Computed values

NiMo8Zr18Si [P-6m2] by DFT (r2SCAN) => shear modulus 41 GPa, Young's modulus 112 GPa
FePd5Si3 [Amm2] by DFT (r2SCAN) => shear modulus 51 GPa, Young's modulus 140 GPa
Ge2TcO6 [P21/c] by DFT (r2SCAN) => shear modulus 122 GPa, Young's modulus 314 GPa
Cs2NiFeO4 [C2] by r²SCAN+U => shear modulus 24 GPa, Young's modulus 65 GPa
Fe2MoO6 [Cc] by r²SCAN+U => shear modulus 75 GPa, Young's modulus 196 GPa
Sn3Pd11Ni2 [P4/mmm] by DFT-PBEsol => shear modulus 58 GPa, Young's modulus 157 GPa
BaRaSiO4 [Pnma] by DFT (r2SCAN) => shear modulus 39 GPa, Young's modulus 100 GPa
Fe4Ni3PtSi16 [I4/mmm] by DFT (r2SCAN) => shear modulus 66.5 GPa, Young's modulus 178 GPa
tetragonal spinel Fe2CuO4 by r²SCAN+U => shear modulus 70 GPa, Young's modulus 186 GPa; vs measured: Fe2CuO4 (phase not stated): Young's modulus 150 GPa (298 K, approximate)
Co4ZrMg [F-43m] by DFT-PBEsol => shear modulus 73 GPa, Young's modulus 191 GPa
Ni6MnGe [Fm-3m] by DFT (r2SCAN) => shear modulus 93 GPa, Young's modulus 241 GPa
Ca3N2 [R32] by DFT (r2SCAN) => shear modulus 28 GPa, Young's modulus 75 GPa
CdAg2SiS4 [Pmn21] by r²SCAN+rVV10 => shear modulus 15 GPa, Young's modulus 42 GPa
Be4LiN3 [P21] by DFT (r2SCAN) => shear modulus 103 GPa, Young's modulus 253 GPa
α-B6O by r²SCAN+rVV10 => shear modulus 219 GPa, Young's modulus 503 GPa; vs measured: shear modulus 204 GPa, Young's modulus 459 GPa (ceramic, 298 K, with <1% B2O3, extrapolated to zero porosity)
MoAgCsS4 [P2] by r²SCAN+rVV10 => shear modulus 9 GPa, Young's modulus 23 GPa
monoclinic WO2 by r²SCAN+U => shear modulus 104 GPa, Young's modulus 273 GPa
GaMnTi2 [F-43m] by DFT (r2SCAN) => shear modulus 66 GPa, Young's modulus 163 GPa
Pt9Fe2Li [P4/mmm] by DFT (r2SCAN) => shear modulus 95 GPa, Young's modulus 250 GPa
V3TiSr4O12 [Im-3m] by DFT (r2SCAN) => shear modulus 121 GPa, Young's modulus 302 GPa
WTi2N2 [P4/nmm] by DFT (r2SCAN) => shear modulus 165.7 GPa, Young's modulus 418 GPa
Ruddlesden-Popper Al2La2SrO7 [I4/mmm] by DFT (r2SCAN) => shear modulus 97 GPa, Young's modulus 247 GPa; vs measured: shear modulus 100 GPa (polycrystal, 88.1% dense, ultrasonic)
Ni8Fe12Mg3B6 [Fm-3m] by DFT (r2SCAN) => shear modulus 80 GPa, Young's modulus 209 GPa
Cu2SrBaO4 [P42/nnm] by r²SCAN+U => shear modulus 52 GPa, Young's modulus 136 GPa